Calculated properties

Q: What does HSE06 give for CuCdI3 in P-3m1?
A: The calculated lowest direct bandgap is 1.58 eV.

Task: estimate the r2SCAN+U result for MnReBr6 in P-31m.
Answer: site magnetic moment (max.) 4.50 μ_B, μ_0M 0.00 T and ferromagnetic stabilization energy relative to the lowest competing magnetic order -70 meV per magnetic atom

Q: What does r2SCAN give for GdAuSn in Pnma?
A: The ρ is 11.12 g/cm³, the energy relative to competing phases is 86 meV per atom, the cohesive energy is 4.39 eV per atom and the Fermi-level density of states is 0.39 per eV per atom.

Q: What does r2SCAN give for Li4TiO4 in Cmcm?
A: The atomic volume is 9.9 Å³ per atom.

Task: estimate the PBE0 result for BaBeNH in Pmc2_1.
Answer: calculated electronic band gap 1.48 eV

Q: What does r2SCAN give for Na2CuCoF6 in P2_1/c?
A: The ρ is 4.07 g/cm³ and the energy relative to competing phases is 7 meV per atom.

Q: What does HSEsol give for SrCa3S4 in Cmmm?
A: The calculated electronic band gap is 3.22 eV.

Q: What does r2SCAN give for NaCa3RuO6 in R-3c?
A: The magnetization M is 0.00 μ_B/atom.

Q: What does HSE06 with spin-orbit coupling give for KLiBi2Te4 in R-3m?
A: The calculated electronic band gap is 0.63 eV.

Q: What does r2SCAN give for AlPO4 in I-4?
A: The electronic contribution to the dielectric constant from r2SCAN is 1.80.
Experimentally, AlPO4 (P3221) has an electronic permittivity of 2.32 (in the basal plane, optical value quoted from Weber's handbook).

Task: estimate the r2SCAN+D4 result for GePS in P222_1.
Answer: ρ 3.26 g/cm³ and energy relative to competing phases -16 meV per atom

Task: estimate the r2SCAN result for zinc-blende ZnS.
Answer: ρ 4.13 g/cm³, energy relative to competing phases -599 meV per atom and cohesive energy 3.19 eV per atom
Experiment gives it a density of 4.09 g/cm³ (β, 300 K) and a cohesive energy of 609 kJ/mol (zinc blende).